Calculations on CGeMn2Y [No. 63] (magnetic moments reversed on every other (100) plane) with r2SCAN meta-GGA yield a net magnetization of 0.00 μB/atom.
With DFT (PBE), we obtain for WCo7 [Pmm2] (+1.5% biaxial strain in the (100) plane) a net magnetization of 1.12 μB/atom.
Calculations on NiPt [No. 187] with vdW-DF-C09 yield a net magnetization of 0.53 μB/atom. Experimentally, Ni0.5Pt0.5 (alloy, Fm-3m) has a saturation moment per atom of 0.22 μB (average moment per atom).
Calculations on CrF5In [No. 71] with RPBE yield a net magnetization of 0.57 μB/atom.
With WC, we obtain for CoNiPdPt [No. 65] ([001] axis strained uniaxially by +1.5%) a net magnetization of 0.80 μB/atom.
Calculations on Fe3NNi [No. 221] with DFT (PBEsol) yield a net magnetization of 1.53 μB/atom. In experiments on it, the saturation moment per atom is 1.43 μB (powder).
Calculations on a free-standing 2D crystal of HfS4V (biaxially strained in plane by +2%) with DFT (PBE) yield a net magnetization of 0.17 μB/atom.
Calculations on PtSe2Te2V [No. 10] with r²SCAN+rVV10 yield a net magnetization of 0.26 μB/atom.
Calculations on CsCl-type HgMn [No. 221] with DFT (PBE) yield a net magnetization of 0.00 μB/atom.
With WC, we obtain for Al4CoRhTa2 [No. 166] (at 12 GPa) a net magnetization of 0.48 μB/atom.
With WC, we obtain for B2 MnPd (remark: not the ground state) a net magnetization of 2.21 μB/atom.
Calculations on NaCu4CrF12 [Cmmm] with PBE+U yield a net magnetization of 0.39 μB/atom.